Calculated properties

intermetallic Hf$_4$AgZnAl$_6$ (C2/m), [010], [100] shear strain component = +4.5%
functional: rev-vdW-DF2
density of electronic states g(E) within roughly 0.4 eV on either side of the Fermi level: 0.546 states/eV per atom
E(ε) − E(0): 9.039 meV per atom
stress in shear: 3.691 GPa

sodium platinum hydride Na$_2$PtH$_4$ (I4/mmm)
functional: PET-OMAD-S (machine-learned potential)
average volume per atom: 12.8 Å³/atom
experiment: volume = 13.49 Å³/atom (diffraction)

intermetallic Mn$_2$Co$_3$Ni$_3$ (P$\bar{4}$m2), ε_[001] = +2%, uniaxial
functional: DFT (PBE)
computed E$_{gap}$: 0.00 eV

KLiSe (P4/nmm)
functional: HSE06 hybrid DFT
computed lowest direct bandgap: 3.659 eV

FeSi (F-43m)
functional: PET-OMat-S (machine-learned potential)
E − E(P213): 1224 meV per atom

CuAu-I-type IrMn, (110) plane strained biaxially by -2.4%
functional: SevenNet-l3i5 (machine-learned potential)
E(ε) − E(0): 17.13 meV per atom
mean biaxial stress (tension positive): -9.596 GPa

Tl$_2$OsCl$_3$Br$_3$ (Fmm2), (001) plane strained biaxially by +3.6%
functional: SevenNet-l3i5 (machine-learned potential)
average volume per atom: 31.1 Å³/atom

1T-niobium diselenide
functional: optB88-vdW
remark: without LO-TO splitting
ω$_{max}$(Γ): 298 1/cm